We ran DFT-r2SCAN on Mn3FeSi4 (R3) and found that its V/N is 12 A^3/atom. When Y4MnN5 (Cmcm) is calculated with DFT-r2SCAN, the V/N is 14 A^3/atom. We ran DFT-r2SCAN on tetragonal Ir5Bi (P4/nmm, tetragonal) and found that its V/N is 18 A^3/atom. We ran DFT-r2SCAN on zeta-Ta4C3 (R-3m) and found that its V/N is 12 A^3/atom. We ran r2SCAN+rVV10 on monoclinic SiP2N4S (P21, monoclinic) and found that its V/N is 13 A^3/atom. We ran r2SCAN+U on BaZnFeF7 (P21/c) and found that its V/N is 13 A^3/atom. Experimentally, it has a volume of 13.37 Å³/atom (293 K, diffraction). We ran DFT-HSE06 on tetragonal Cu4PdO5 (P42/m, tetragonal) and found that its V/N is 11 A^3/atom. We ran DFT-r2SCAN on triclinic Zn3AlCrN4 (P1, triclinic) and found that its V/N is 12 A^3/atom. When trigonal SrCa2In2N4 (P-3m1, trigonal) is calculated with DFT-r2SCAN, the V/N is 17 A^3/atom. We ran DFT-r2SCAN on trigonal Os12Ir5B17 (P3m1, trigonal) and found that its V/N is 10 A^3/atom. When rhombohedral Pt3GeSe5 (R-3m, rhombohedral) is calculated with r2SCAN+rVV10, the V/N is 21 A^3/atom. We ran DFT-r2SCAN on Fe3Rh4 (R-3) and found that its V/N is 14 A^3/atom.